MS2 run on CaHgGa6 (P4/mmm), at 5 gigapascals finished: density of states within about 0.2 eV of the Fermi level = 0.248 states/eV per atom
PBEsol run on Y4SiO8 (C2/m) finished: volume = 13 Å³/atom
LDA (VWN) run on UGa (Cmmm), relaxed from Cmmm finished: density of states within about 0.4 eV of the Fermi level = 2.141 states/eV per atom
PBEsol run on Co2Ir2NiAg (Amm2) finished: formation energy = 0.2 eV/atom
r²SCAN+D4 run on C18H4Cl4As4S4 (P-1), +3% uniaxial strain along [001], other dimensions held (remark: doubtful) finished: mean electron effective mass = 3.41 m_e
PBEsol run on Zn7STe6 (I-4m2) finished: mean electron effective mass = 0.09 m_e
GW (G0W0@r²SCAN) run on In3B2As4Sb (Cm) finished: calculated smallest direct gap = 0.511 eV
SevenNet-0 (machine-learned potential) run on ordered Ba0.5Sr0.5AuSF (P4mm) finished: formation energy = -1.8 eV/atom
HSE06 run on sodium oxide (Na2O) (P63/mmc) (remark: doubtful: it relaxed to a cell whose proportions differ from the given one's by over 8%) finished: formation energy = -1.0 eV/atom; vs measured: Na2O (Fm-3m): formation enthalpy -99 kcal/mol (298 K)
TASK run on cubic calcium fluoride, +1% axial strain along [111] at fixed cross-section finished: calculated smallest direct gap = 10.43 eV; vs measured: unstrained CaF2 (Fm-3m): smallest direct gap 12.1 eV (far-UV reflectance)
LDA run on Al4N2AsSb (P-4m2) finished: density of states within about 0.2 eV of the Fermi level = 0.240 states/eV per atom
MACE-MPA-0 (machine-learned potential) run on AuPd2InSn4 (P-3m1) finished: lowest optical phonon at the zone centre (negative if imaginary) = 36.19 cm⁻¹
r2SCAN run on Fe3Sn2 (R-3m) finished: calculated band gap = 0.0 eV
optB88-vdW run on InCuO (Cmme) finished: volume = 18 Å³/atom
HSE06 run on CaInI3 (R3m) finished: calculated band gap = 4.2 eV
LAK run on Cs2ScI5 (P4/mmm), +1.5% uniaxial strain parallel to [001] finished: volume = 51 Å³/atom
optB88-vdW run on Ti2GeSiO8 (I-4), on the lattice of Hf2GeSiO8 finished: calculated band gap = 2.4 eV
PBEsol run on SnNi2AuIn2 (Cmmm) finished: volume = 18 Å³/atom
r2SCAN run on Sc3IrCuNiAl3 (P-62m) finished: density of states within about 0.4 eV of the Fermi level = 0.764 states/eV per atom
PBEsol run on InAl2NAsP (Pm) finished: reflectance at 589 nm = 29.16 %, refractive index at 589 nm = 3.307, extinction coefficient at 589 nm = 0.353, refractive index at 193 nm = 1.683, extinction coefficient at 193 nm = 2.481
HSE06+D3(BJ) run on C4H10S (P1) finished: calculated smallest direct gap = 5.331 eV
rVV10 run on C14H14N4O4 (P-1), at 2 gigapascals finished: volume = 8 Å³/atom; vs measured: C14H14N4O4 (P-1) at ambient pressure: volume 9.93 Å³/atom (298 K, diffraction)
r2SCAN run on Ba4Au2BiP (Pmmm) finished: elastic Debye temperature = 170.8 K
r2SCAN run on Co2PtPd (P4/mmm), AFM stacking of FM (100) layers finished: volume = 13 Å³/atom
HSE06+BSE run on Na2AuGaF6 (C2/m) finished: binding energy of the lowest direct exciton = 3.155 eV
PBEsol run on La2NiSnO6 (P4/mmm), at 4.5 gigapascals finished: net magnetic moment = 0.1 μB/atom
r2SCAN run on wurtz-stannite AgCd2GaS4, -3.6% uniaxial strain parallel to [001] finished: volume = 23 Å³/atom; vs measured: unstrained AgCd2GaS4 (Pmn21): volume 23.30 Å³/atom (293 K, diffraction)
r²SCAN+D3(BJ)-ATM run on C12H8O4S4 (C2221), +2.4% biaxial (001) strain at constant perpendicular cell length finished: energy relative to the unstrained cell = 1.793 meV/atom, mean in-plane stress, positive in tension = 0.908 GPa
LDA run on Rb2Sc2As2S (I4/mmm) (remark: doubtful: it includes the strain energy of another functional's geometry) finished: formation energy = -1.1 eV/atom
r2SCAN run on ZrNbO4 (R-3m), +1% uniaxial strain along [0001] finished: lattice constant a = 3.551 Å, lattice constant c = 17.57 Å, density = 6.445 g/cm³, mean distance to the nearest neighbour = 2.167 Å, shortest distance from O to its first shell of neighbours = 2.162 Å, longest distance from O to its first shell of neighbours = 2.522 Å
r²SCANh run on Cu2TiSe2Te (Imm2) finished: calculated smallest direct gap = 1.370 eV
revPBE0 run on NiN4H6O4 (C2/m), at 6 gigapascals finished: calculated smallest direct gap = 4.184 eV, median energy of the optical transitions = 10.53 eV